PdIn (space group C2/m, No. 12)
functional: r2SCAN
Pd 4d PDOS at EF (states/eV/Pd atom): 0.22
In 5s PDOS at EF (states/eV/In atom): 0.065
In 5p PDOS at EF (states/eV/In atom): 0.36

ZnMn2O4 (space group I41/a, No. 88)
functional: r2SCAN+U
bulk modulus B: 173 GPa
measured: ZnMn2O4 (I41/amd): bulk modulus = 197 GPa (powder, high-pressure X-ray diffraction)

Rb3Cd2SbO6 (space group C2/m, No. 12)
functional: r2SCAN
electron effective mass mn* (density of states): 0.32 m_e
effective density of states for electrons at T = 300 K: 4.6e+18 cm^-3
energy separation between the two lowest conduction bands: 2.89 eV
hole effective mass: 3.9 m_e
effective hole mass for density of states calculations: 7.5 m_e
effective DOS Nv (T = 300 K): 5.1e+20 cm^-3

La3N2Se (space group P-3m1, No. 164)
functional: r2SCAN
number of electrons in occupied 5d states per La atom: 1.6
occupied La 5d band center relative to the Fermi level: -2.76 eV
number of electrons in occupied 4f states per La atom: 0.2
occupied La 4f band center relative to the Fermi level: -2.61 eV
number of electrons in occupied 2p states per N atom: 4.0
occupied N 2p band center relative to the Fermi level: -2.71 eV